Simulation summary

NaAg3ZrTe4 [P-43m, cubic] by LDA => calculated smallest direct gap 1.853 eV
OsSbS [P21/c] by mTASK => calculated smallest direct gap 1.659 eV [experiment: band gap = 1.2 eV (powder, 300 K, handbook value)]
RbAlC2O6 [R-3, rhombohedral], cell parameters taken from KAlC2O6 by r2SCAN-L => calculated smallest direct gap 4.944 eV
ZnAlNO [Pca2_1, orthorhombic] by DD-r2SCANH => calculated smallest direct gap 4.645 eV